DFT results

r2SCAN+rVV10 run on trigonal Al1 Cu2 Ga1 O4 in P-3m1 finished: shear modulus (Hill average) = 76.55 GPa, Young's modulus (Hill average) = 201.9 GPa, elastic constant C11 = 292.3 GPa, elastic constant C12 = 89.58 GPa, elastic constant C13 = 103.5 GPa
GGA-PBEsol run on tetragonal As1 B2 N1 in P-4m2 finished: shear modulus (Hill average) = 173.3 GPa, Young's modulus (Hill average) = 406.3 GPa, elastic constant C11 = 437.5 GPa, elastic constant C12 = 56.24 GPa, elastic constant C13 = 106.8 GPa, elastic constant C33 = 446.0 GPa
MACE-MPA-0 (machine-learned potential) run on rhombohedral Ge1 Mg2 O6 Sn1 in R3 finished: shear modulus (Hill average) = 80.55 GPa, Young's modulus (Hill average) = 205.0 GPa, elastic constant C11 = 297.1 GPa, elastic constant C12 = 119.9 GPa, elastic constant C13 = 75.02 GPa, elastic constant C33 = 235.1 GPa
CHGNet 0.3.0 (machine-learned potential) run on orthorhombic Co2 O3 Sr1 in Cmmm (remark: doubtful: it relaxed to a cell whose proportions differ from the given one's by over 8%) finished: shear modulus (Hill average) = 13.32 GPa, Young's modulus (Hill average) = 37.05 GPa, Poisson's ratio (Hill average) = 0.391, longitudinal speed of sound in a polycrystal = 3.829 km/s, transverse speed of sound in a polycrystal = 1.619 km/s, elastic Debye temperature = 227.2 K
PET-OMat-S (machine-learned potential) run on rutile FeF2 in P42/mnm finished: shear modulus (Hill average) = 33.15 GPa, Young's modulus (Hill average) = 88.91 GPa, Poisson's ratio (Hill average) = 0.341, longitudinal speed of sound in a polycrystal = 5.815 km/s, transverse speed of sound in a polycrystal = 2.858 km/s, elastic Debye temperature = 408.5 K [observed: Debye temperature 298 K]
MACE-MPA-0 (machine-learned potential) run on delta-NbN finished: shear modulus (Hill average) = 63.72 GPa, Young's modulus (Hill average) = 179.8 GPa, elastic constant C11 = 635.2 GPa, elastic constant C12 = 184.8 GPa, elastic constant C44 = 17.08 GPa, Poisson's ratio (Hill average) = 0.410 [observed: shear modulus 165 GPa (Voigt average of elastic constants measured by neutron scattering), Young's modulus 400 GPa (sound velocity), C11 608 GPa (295 K, neutron scattering), C12 134 GPa (295 K, neutron scattering), C44 117 GPa (295 K, neutron scattering), Poisson's ratio 0.26 (sound velocity)]
MACE-MPA-0 (machine-learned potential) run on monoclinic Cd1 Cu4 Mg3 O8 in Pm finished: shear modulus (Hill average) = 24.18 GPa, Young's modulus (Hill average) = 67.36 GPa
PET-MAD-S 1.6 (machine-learned potential) run on cubic Cu1 Se1 in F-43m, using the CuS cell parameters finished: shear modulus (Hill average) = 4.47 GPa, Young's modulus (Hill average) = 13.28 GPa, elastic constant C11 = 170.0 GPa, elastic constant C12 = 165.2 GPa, elastic constant C44 = 6.76 GPa, Poisson's ratio (Hill average) = 0.487
optB88-vdW run on half-Heusler HfPdSn in F-43m finished: shear modulus (Hill average) = 54.70 GPa, Young's modulus (Hill average) = 142.5 GPa, elastic constant C11 = 178.5 GPa, elastic constant C12 = 90.86 GPa, elastic constant C44 = 63.45 GPa
MACE-MPA-0+D3(BJ) (machine-learned potential) run on trigonal Al2 N1 P1 in P3m1 finished: shear modulus (Hill average) = 44.75 GPa, Young's modulus (Hill average) = 119.8 GPa, elastic constant C11 = 172.5 GPa, elastic constant C12 = 86.05 GPa, elastic constant C13 = 91.98 GPa, elastic constant C33 = 245.2 GPa
GGA-PBE run on tetragonal N4 O3 Si3 Y2 in P-421m finished: shear modulus (Hill average) = 90.80 GPa, Young's modulus (Hill average) = 227.9 GPa, elastic constant C11 = 295.4 GPa, elastic constant C12 = 116.2 GPa, elastic constant C13 = 77.87 GPa
PET-MAD-S 1.6 (machine-learned potential) run on tetragonal C1 Hf1 N1 W1 in P4/mmm finished: shear modulus (Hill average) = 119.6 GPa, Young's modulus (Hill average) = 312.4 GPa, elastic constant C11 = 485.9 GPa, elastic constant C12 = 289.4 GPa, elastic constant C13 = 93.25 GPa, elastic constant C33 = 506.5 GPa
SevenNet-0 (machine-learned potential) run on tetragonal Hf1 O6 Pb2 Ti1 in P4mm finished: shear modulus (Hill average) = 43.00 GPa, Young's modulus (Hill average) = 112.8 GPa, energy relative to the P4/mmm structure = -39.76 meV/atom
DFT-LDA run on rhombohedral ordered InTe0.5Se0.5 in R3m (remark: doubtful) finished: shear modulus (Hill average) = 14.24 GPa, Young's modulus (Hill average) = 36.46 GPa, elastic constant C11 = 63.49 GPa, elastic constant C12 = 20.41 GPa, elastic constant C13 = 15.50 GPa, elastic constant C33 = 33.38 GPa
GGA-PBEsol run on Ga3P2As in I-4m2, on the lattice of In3P2As (remark: doubtful) finished: shear modulus (Hill average) = 32.50 GPa, Young's modulus (Hill average) = 64.34 GPa, elastic constant C11 = 66.61 GPa, elastic constant C12 = -5.47 GPa, elastic constant C13 = 1.82 GPa, elastic constant C33 = 59.62 GPa
GGA-PBEsol run on trigonal Lu1 O3 Y1 in P3m1 finished: shear modulus (Hill average) = 50.18 GPa, Young's modulus (Hill average) = 136.2 GPa, elastic constant C11 = 272.4 GPa, elastic constant C12 = 159.6 GPa, elastic constant C13 = 106.1 GPa, elastic constant C33 = 192.2 GPa
PET-MAD-S 1.6 (machine-learned potential) run on orthorhombic Ga1 In3 P3 Sb1 in Pmm2 finished: shear modulus (Hill average) = 31.14 GPa, Young's modulus (Hill average) = 79.61 GPa
r²SCAN run on zinc blende ScN finished: shear modulus (Hill average) = 46.78 GPa, Young's modulus (Hill average) = 127.0 GPa, elastic constant C11 = 179.5 GPa, elastic constant C12 = 131.8 GPa, elastic constant C44 = 73.34 GPa
MACE-MPA-0 (machine-learned potential) run on monoclinic C7 Nb4 Ta3 in C2/m finished: shear modulus (Hill average) = 195.4 GPa, Young's modulus (Hill average) = 495.1 GPa, Poisson's ratio (Hill average) = 0.267, longitudinal speed of sound in a polycrystal = 7.666 km/s, transverse speed of sound in a polycrystal = 4.325 km/s, elastic Debye temperature = 637.6 K
SevenNet-0 (machine-learned potential) run on orthorhombic Ba1 Gd1 Si4 in Immm (remark: doubtful: it relaxed to a cell whose proportions differ from the given one's by over 8%) finished: shear modulus (Hill average) = 20.24 GPa, Young's modulus (Hill average) = 54.40 GPa
rigid-ion Morse (force field) run on fluorite-type SnO2 in Fm-3m finished: shear modulus (Hill average) = 99.45 GPa, Young's modulus (Hill average) = 261.1 GPa, energy relative to the rutile structure = 312.0 meV/atom [observed: SnO2 (P42/mnm): shear modulus 101.7 GPa, Young's modulus 263 GPa (298 K)]
GGA-PBE run on hexagonal ordered Si0.5Sn0.5 in P63mc finished: shear modulus (Hill average) = 37.21 GPa, Young's modulus (Hill average) = 91.27 GPa, elastic constant C11 = 110.7 GPa, elastic constant C12 = 32.61 GPa, elastic constant C13 = 21.85 GPa, elastic constant C33 = 126.7 GPa
MACE-MPA-0 (machine-learned potential) run on L12 Ni3Fe in Pm-3m, using the Ni3Al cell parameters finished: shear modulus (Hill average) = 98.80 GPa, Young's modulus (Hill average) = 254.3 GPa, elastic constant C11 = 290.2 GPa, elastic constant C12 = 153.2 GPa, elastic constant C44 = 126.3 GPa [observed: unstrained Ni3Fe (Pm-3m): C11 246 GPa (298 K), C12 153.8 GPa (rectangular parallelepiped resonance), C44 124 GPa (298 K)]
PET-OMat-S (machine-learned potential) run on monoclinic Si6 V1 W2 in C2/m finished: shear modulus (Hill average) = 149.6 GPa, Young's modulus (Hill average) = 358.6 GPa